DFT results

Experiment gives Pd2As (Cmc21) a volume of 14.98 Å³/atom (diffraction). We ran r²SCAN+rVV10 on hexagonal Pd₂As (no spin) and found that its V/N is 15.4 Å³/atom. When NaScGe₂O₆ pyroxene is calculated with r2SCAN, the crystal density is 4.14 g/cc, the energy relative to competing phases is -29 meV per atom and the cohesive energy (E_coh) is 5.42 eV/atom. When Cs2HfO3 in Cmcm is calculated with GLLB-SC, the electronic band gap (DFT, GLLB-SC) is 7.49 eV. In the lab, MnTe (NiAs type, P63/mmc) shows a smallest direct gap of 1.3 eV (approximate). In the lab, MnTe (α, NiAs type, P63/mmc) shows a density of 6.14 g/cm³ (from older lattice constants, X-ray lattice constants). When manganese monotelluride (MnTe) in P4/nmm is calculated with HSE06, the theoretical direct band gap is 3.02 eV and the crystal density is 4.51 g/cc. We ran r²SCAN+D4 on Cu3Si2Te2O13 in P-1 (remark: the magnetic order is undecided) and found that its highest magnetic moment on any atom is 0.69 μ_B, its magnetisation μ0M is 0.03 T and its energy of the lowest non-ferromagnetic order relative to the ferromagnetic state is -10.3 meV per magnetic atom. We ran r2SCAN on Sr₂CaBe₃Ge₃ in P6̄m2 and found that its E_form is -0.46 eV/atom. As measured, Nb2CS2 (P-3m1) has a volume of 15.82 Å³/atom (diffraction). We ran PBE on Nb₂CS₂ in P3̄m1 and found that its V/N is 17.8 Å³/atom. When CsAsSO6 in P21/m is calculated with r²SCAN+rVV10, the bulk modulus K is 38 GPa. We ran HSE06 on Na₂CdSiS₄ in Pmn2₁ and found that its E_form is -1.01 eV/atom. We ran r2SCAN on Si₂B₂O₇ in P6mm and found that its theoretical band gap Eg is 6.85 eV. We ran PBEsol+DMFT at 600 K with a fixed double counting, paramagnetic on Ti₄FeSi₃ in I4/mcm (double counting: fixed, kelvin: 600) and found that its band gap of the paramagnetic state from DMFT is 0.0 eV, its DMFT mass renormalization is 2.2, its γ_DMFT per f.u. is 70.3 mJ/(mol K²), its maximum single-axis long-lived local moment of the paramagnetic phase from DMFT is 1.1 μ_B and its maximum root-mean-square z component of the instantaneous local moment in DMFT is 2.03 μ_B. We ran r2SCAN on Cu7O8 in Immm and found that its total magnetic moment per atom is 0.20 μB/atom.